Simulation summary

crystal & space group & theory & remark & result & measured \\
\hline
Co1 Mn1 Si2 Th1 & I4/mmm, No. 139 & r²SCAN & - & max. atomic moment 3.48 μ_B; net magnetization 0.00 T; magnitude of the spin polarisation of the Fermi-level density of states 0.0 %; energy change from FM to the most stable non-FM ordering -40 meV per magnetic atom & - \\
Mn1 O4 Sn1 & I41md, No. 109 & r2SCAN+U & - & max. atomic moment 2.60 μ_B; net magnetization 0.00 T; energy change from FM to the most stable non-FM ordering -3.9 meV per magnetic atom & - \\
O4 Sb1 Yb1 & Pnc2, No. 30 & HSE06 & - & max. atomic moment 0.98 μ_B; net magnetization 0.16 T & - \\
Hg1 Se1 U1 & I4/mmm, No. 139 & GGA-PBE & - & max. atomic moment 2.48 μ_B; net magnetization 0.51 T; magnitude of the spin polarisation of the Fermi-level density of states 72 %; energy change from FM to the most stable non-FM ordering 42 meV per magnetic atom & - \\
Ca2 Cr2 O5 & Ima2, No. 46 & r2SCAN+U & - & max. atomic moment 2.35 μ_B; net magnetization 0.00 T; energy change from FM to the most stable non-FM ordering -40 meV per magnetic atom & - \\
Mn1 O4 Pd3 & Cmmm, No. 65 & r2SCAN+U & - & max. atomic moment 4.04 μ_B; net magnetization 0.00 T; energy change from FM to the most stable non-FM ordering -14 meV per magnetic atom & - \\
As3 Cs1 Mg1 Mn3 & Pma2, No. 28 & r2SCAN+rVV10 & - & max. atomic moment 4.01 μ_B; net magnetization 0.00 T; energy change from FM to the most stable non-FM ordering -372 meV per magnetic atom & - \\
Co1 Na3 Ni2 O6 & C2/m, No. 12 & r²SCAN & the magnetic order is undecided & max. atomic moment 0.86 μ_B; net magnetization 0.20 T; magnitude of the spin polarisation of the Fermi-level density of states 100 %; energy change from FM to the most stable non-FM ordering 0.0 meV per magnetic atom & - \\
F3 Fe1 & Immm, No. 71 & r2SCAN+U & - & max. atomic moment 3.83 μ_B; net magnetization 0.00 T; energy change from FM to the most stable non-FM ordering -10 meV per magnetic atom & F3 Fe1 (Fd-3m): ordered moment 3.32 μB (for Fe, by neutron scattering); F3 Fe1 (R-3c): saturation magnetisation 0.004 T (300 K, weak ferromagnetic moment) \\
K4CrS4 & P-421c & GGA-PBE & - & max. atomic moment 1.72 μ_B; net magnetization 0.00 T; energy change from FM to the most stable non-FM ordering -2 meV per magnetic atom & - \\
Ca3 F12 Na2 V2 & C2/m, No. 12 & r2SCAN+U & - & max. atomic moment 2.21 μ_B; net magnetization 0.00 T; energy change from FM to the most stable non-FM ordering -73.5 meV per magnetic atom & - \\
K2 Mn1 O2 & I4/mmm, No. 139 & r2SCAN+U & - & max. atomic moment 3.46 μ_B; net magnetization 0.00 T; energy change from FM to the most stable non-FM ordering -145 meV per magnetic atom & - \\
ordered CoSe0.75S1.25 & R3, No. 146 & r2SCAN+rVV10 & - & max. atomic moment 1.12 μ_B; net magnetization 0.26 T; magnitude of the spin polarisation of the Fermi-level density of states 100 %; energy change from FM to the most stable non-FM ordering 116 meV per magnetic atom & - \\
GdPt3Ga6 & P-6m2 & r²SCAN & the magnetic order is undecided & max. atomic moment 7.08 μ_B; net magnetization 0.47 T; magnitude of the spin polarisation of the Fermi-level density of states 2 %; energy change from FM to the most stable non-FM ordering 0.2 meV per magnetic atom & - \\
Cl2 H1 Ti1 & C2/m, No. 12 & r2SCAN+U & - & max. atomic moment 0.65 μ_B; net magnetization 0.00 T; energy change from FM to the most stable non-FM ordering -42 meV per magnetic atom & - \\
Co2 P1 & P4/nmm, No. 129 & r²SCAN & - & max. atomic moment 1.09 μ_B; net magnetization 0.00 T; magnitude of the spin polarisation of the Fermi-level density of states 0.0 %; energy change from FM to the most stable non-FM ordering -19.8 meV per magnetic atom & - \\
Mn2 Na3 O6 Os1 & C2/m, No. 12 & r2SCAN+U & the magnetic order is undecided & max. atomic moment 4.19 μ_B; net magnetization 0.00 T; energy change from FM to the most stable non-FM ordering -61 meV per magnetic atom & - \\
Cu3 Na5 O6 & C2, No. 5 & r²SCAN & - & max. atomic moment 0.57 μ_B; net magnetization 0.00 T; energy change from FM to the most stable non-FM ordering -2 meV per magnetic atom & - \\
Cr1 Fe1 Li2 O4 & C2/m, No. 12 & r2SCAN+U & - & max. atomic moment 3.98 μ_B; net magnetization 0.33 T; energy change from FM to the most stable non-FM ordering -45 meV per magnetic atom & - \\
Ni2 V1 & Cmcm, No. 63 & r²SCAN & - & max. atomic moment 0.60 μ_B; net magnetization 0.00 T; magnitude of the spin polarisation of the Fermi-level density of states 0.0 %; energy change from FM to the most stable non-FM ordering -10 meV per magnetic atom & - \\
Cl2 K1 Mn1 O1 & P4/mmm, No. 123 & r2SCAN+U+rVV10 & - & max. atomic moment 3.10 μ_B; net magnetization 0.00 T & - \\
Co4 Sn1 Zr3 & R-3m, No. 166 & r²SCAN & - & max. atomic moment 1.49 μ_B; net magnetization 0.36 T; magnitude of the spin polarisation of the Fermi-level density of states 100 %; energy change from FM to the most stable non-FM ordering 108 meV per magnetic atom & - \\
Eu2 H5 Rh1 & I4mm, No. 107 & r²SCAN & - & max. atomic moment 6.74 μ_B; net magnetization 1.57 T; magnitude of the spin polarisation of the Fermi-level density of states 97 %; energy change from FM to the most stable non-FM ordering 9 meV per magnetic atom & - \\
Br6 K2 Mn1 & I4/m, No. 87 & r²SCAN & - & max. atomic moment 3.18 μ_B; net magnetization 0.00 T; energy change from FM to the most stable non-FM ordering -2 meV per magnetic atom & - \\